{"compound": "orthorhombic C4 Hf1 Nb1 Ta2", "space_group": "#25", "method": "DFT (LDA)", "theoretical band gap [eV]": 0.00}
{"compound": "Cr2IrAu5", "space_group": "I4/mmm", "method": "PBEsol+DMFT", "theoretical band gap [eV]": 0.00}
{"compound": "cubic ordered Mg0.75Zn0.25O", "space_group": "#215", "system": "under an applied pressure of 8 GPa", "method": "WC", "theoretical band gap [eV]": 2.92}
{"compound": "tetragonal In2 Nb1", "space_group": "#123", "method": "DFT-PBEsol", "theoretical band gap [eV]": 0.00}
{"compound": "tetragonal As2 Ba1 Lu2", "space_group": "#139", "method": "OFR2", "theoretical band gap [eV]": 0.00}
{"compound": "tetragonal Mn1 Pb2", "space_group": "#140", "system": "strained +4.5% in shear between [110] and [001]", "method": "hybrid DFT (HSE06)", "theoretical band gap [eV]": 0.00}
{"compound": "orthorhombic Ca2 Ir1 N2 Pt1", "space_group": "#47", "method": "DFT (LDA)", "theoretical band gap [eV]": 0.00}
{"compound": "trigonal Al3 Ga3 P2 Sb4", "space_group": "#156", "method": "r2SCAN+D3(BJ)", "theoretical band gap [eV]": 0.00}
{"compound": "K2PdS3", "space_group": "C2/m", "method": "evGW0@r2SCAN", "theoretical band gap [eV]": 1.75}
{"compound": "cubic Ni1 Si1", "space_group": "#225", "method": "BEEF-vdW", "theoretical band gap [eV]": 0.00, "experiment": "Ni1 Si1 (Pnma): band gap 0 eV (a metal, no gap)"}
{"compound": "tetragonal Al1 Ge1 K1 O4", "space_group": "#82", "method": "r2SCAN+D3(BJ)-ATM", "theoretical band gap [eV]": 4.89}
{"compound": "tetragonal ordered In0.5Al0.5Sb0.25As0.75", "space_group": "#115", "system": "uniaxially strained by -0.75% along [001]", "method": "hybrid DFT (HSE06)", "theoretical band gap [eV]": 1.06}
{"compound": "tetragonal Ag1 As1 In2 S2", "space_group": "#119", "method": "hybrid DFT (HSE06)", "theoretical band gap [eV]": 0.80}
{"compound": "orthorhombic Ca1 O2", "space_group": "#63", "system": "with the lattice vectors of SrO2", "method": "DD-r2SCANH", "theoretical band gap [eV]": 6.42}
{"compound": "monoclinic Br4 I2 In1 Mg1 Tl1", "space_group": "#5", "method": "DD-r2SCANH", "theoretical band gap [eV]": 4.10}
{"compound": "cubic Cu1 Hf1 In1 Pd1", "space_group": "#216", "method": "DFT (LDA)", "theoretical band gap [eV]": 0.00}